GGA-PBE gives In substituting for Ni in Ni2SiO4 (Fd-3m) (1 in 8) a net spin moment of the cell of 13 μB and a largest spin moment on one atom of 1.563 μB. SevenNet-0 (machine-learned potential) gives orthorhombic Ir3NiGe2Si2 (No. 42) an elastic Debye temperature of 234.9 K. HSE predicts that a neutral As vacancy (next to 3 Al and 1 In) in InGaAlAs3 (P3m1) (24-atom cell) (remark: doubtful: the step to a band edge, which was taken from another method's bands, may not hold here) has a computed gap between filled and empty levels of 0.000 eV. r²SCAN gives the (0001) surface of D024 HfPd3 (P63/mmc) (11.6 Å film) a work function of 4.9 eV. GGA-PBE predicts that hexagonal ZnK6Se4 (No. 186) has a volume of 33 Å³/atom. GGA-PBEsol gives a film with its surfaces parallel to the (0001) planes of Al3Cu2 (roughly 10 Å in thickness, outermost Al sites occupied by Sn) a mean distance to the nearest neighbour of 2.513 Å, a height between the outermost atoms of 9.188 Å and a distance from a replaced site to the nearest atom of the rest of the film of 2.735 Å. PBE+D3(BJ) gives a bromine-on-selenium substitution (BrSe) in CdI2-type HfSe2 (1 of 18 replaced) a computed widest gap near the Fermi level of 0.411 eV and a computed gap between filled and empty levels of 0.000 eV. Experimentally, undoped HfSe2 (P-3m1) has a band gap of 1.1 eV. optB88-vdW gives an ultrathin sheet of Zr2SnHfO8 an ionization potential of 8.1 eV. HSE06@PBE gives the rhombohedral GaLiAsI (11-20) surface (No. 160) (film thickness 6.2 Å) an ionization potential of 5.5 eV. r2SCAN+D3(BJ) gives WMoS2Se2 (Pm) (remark: doubtful) an electron effective mass of 0.63 m_e. rev-vdW-DF2 predicts that a germanium-on-silicon substitution (GeSi) (next to 1 Mo, 3 Nb, 9 Si and 1 Ti) in orthorhombic MoNb2TiSi8 (No. 21) (1 of 16 replaced) (remark: doubtful: it includes the strain energy of another functional's geometry) has a substitution energy of 0.5 eV. GGA-PBE gives monoclinic Ag3LiCl4 (No. 12) a lattice constant a of 12.96 Å, a lattice constant b of 3.872 Å, a lattice constant c of 6.798 Å, a density of 4.671 g/cm³, a mean distance to the nearest neighbour of 2.703 Å and a β of the conventional cell of 100.1 °. HSE06@PBE predicts that a neutral gallium-on-aluminum antisite (GaAl) in rhombohedral ordered In0.5GaAl0.5O3 (No. 146) (supercell size: 40 atoms) has a computed widest gap near the Fermi level of 4.265 eV and a computed gap between filled and empty levels of 4.265 eV. GGA-PBEsol gives N substituting for O (next to 1 Ti) in Pb2ZrTiO6 (P4mm) (4.17% N) (remark: doubtful: the moment doesn't fit the electron count, so bands are partly filled on this k-mesh) a computed widest gap near the Fermi level of 1.949 eV and a computed gap between filled and empty levels of 0.000 eV. LAK predicts that rhombohedral OsPtLi2O6 (No. 148) has a density of states within about 0.4 eV of the Fermi level of 0.405 states/eV per atom. LAK gives a film with its surfaces parallel to the (110) planes of ordered K0.5Na0.5H (thickness ≈ 10 Å, indexed as {100} in the underlying cubic cell, Tl substituted for the outermost K) an ionization potential of 3.6 eV.